With r2SCAN, we obtain for RbKAgTiOF5 (Imm2) (remark: without LO-TO splitting) an ω_max(Γ) of 868 1/cm.
With HSE06+D3(BJ), we obtain for In₄TeSe₂S (Cm, No. 8) (-3% (100) biaxial strain) (remark: without LO-TO splitting) an ω_max(Γ) of 299 1/cm.
Calculations on AuInSe₂ (R3̄m, No. 166) with PBEsol (remark: without LO-TO splitting) yield an ω_max(Γ) of 256 1/cm.
Calculations on pyrochlore Lu₂V₂O₇ (Fd3̄m, No. 227) with MACE-MPA-0 (machine-learned potential) (remark: without LO-TO splitting) yield an ω_max(Γ) of 644 1/cm.
Calculations on MgCd₃Hg₂S₆ (P3m1, No. 156) (uniaxial [112̄0] strain of -0.8%) with SevenNet-l3i5+D3(BJ) (machine-learned potential) (remark: without LO-TO splitting) yield an ω_max(Γ) of 345 1/cm.
Experiment gives unstrained PbSe (NaCl type, Fm-3m) a zone-centre TO phonon of 44 cm⁻¹ (77 K). With optB88-vdW, we obtain for rocksalt PbSe (Fm3̄m, No. 225) (shear strain of +5.4% between the [001] and [110] directions) (remark: without LO-TO splitting) an ω_max(Γ) of 54 1/cm.
Calculations on TiNb₂Mo₃ (Cmm2, No. 35) with PBEsol (remark: without LO-TO splitting) yield an ω_max(Γ) of 255 1/cm.
Calculations on Sc₂CS (R3m, No. 160) with SevenNet-0 (machine-learned potential) (remark: without LO-TO splitting) yield an ω_max(Γ) of 499 1/cm.
Calculations on Ag₂HgSnS₂Se₂ (Fmm2, No. 42) ((001) biaxial strain, ε∥ = +2.4%, ε⊥ = 0) with PBEsol (remark: without LO-TO splitting) yield an ω_max(Γ) of 286 1/cm.
Calculations on MnInGaTe4 (I-4) (on the lattice of MgInGaTe4) with PET-OMat-S (machine-learned potential) (remark: without LO-TO splitting) yield an ω_max(Γ) of 189 1/cm.
In the lab, unstrained InTaO4 (P2/c) shows a highest zone-centre phonon of 829 cm⁻¹ (powder, Raman scattering). With PET-OMat-S (machine-learned potential), we obtain for wolframite InTaO4 (P2/c) (+1% biaxial strain in the (001) plane) (remark: without LO-TO splitting) an ω_max(Γ) of 770 1/cm.
With rVV10, we obtain for BCl₃ (P6₃/m, No. 176) (remark: without LO-TO splitting) an ω_max(Γ) of 885 1/cm.
With PET-OMat-S (machine-learned potential), we obtain for Ti₃Ge (I4/mmm, No. 139) (remark: without LO-TO splitting) an ω_max(Γ) of 290 1/cm.
Calculations on As₃Se₂ (R3̄m, No. 166) with BEEF-vdW (remark: without LO-TO splitting) yield an ω_max(Γ) of 271 1/cm.
Calculations on Ga₅NP₄ (Imm2, No. 44) with GFN1-xTB (tight binding) (remark: without LO-TO splitting) yield an ω_max(Γ) of 400 1/cm.
Calculations on ScAl₂N₃ (P3m1, No. 156) (external pressure of 8 GPa) with r2SCAN (remark: without LO-TO splitting) yield an ω_max(Γ) of 828 1/cm.
With HSE06+D3, we obtain for CSe₂ (Cmce, No. 64) (external pressure of 3 GPa) (remark: without LO-TO splitting) an ω_max(Γ) of 1333 1/cm.
With HSE06+D3(BJ), we obtain for TiPtSe3Te (P3m1) (on the lattice of HfPtSe3Te) (remark: without LO-TO splitting) an ω_max(Γ) of 285 1/cm.
Calculations on RbAu₂PSe₄ (I222, No. 23) (external pressure of 1.5 GPa) with HISS (remark: without LO-TO splitting) yield an ω_max(Γ) of 467 1/cm.
With PBEsol, we obtain for Ga₃AlN₂As₂ (R3m, No. 160) (at the lattice parameters of Ga₃AlN₂P₂) (remark: without LO-TO splitting) an ω_max(Γ) of 711 1/cm.
With PET-OMat-S (machine-learned potential), we obtain for TaCoCu₄ (F4̄3m, No. 216) (remark: without LO-TO splitting) an ω_max(Γ) of 405 1/cm.
With Stillinger-Weber (force field), we obtain for CdHg₄Zn₃S₈ (R3m, No. 160) (remark: without LO-TO splitting) an ω_max(Γ) of 446 1/cm.
With PBEsol, we obtain for LaCuNiGe₂ (I4̄m2, No. 119) (remark: without LO-TO splitting) an ω_max(Γ) of 238 1/cm.
Calculations on Ta₂TiC₃ (I4/mmm, No. 139) with PET-OMAD-S (machine-learned potential) (remark: without LO-TO splitting) yield an ω_max(Γ) of 722 1/cm.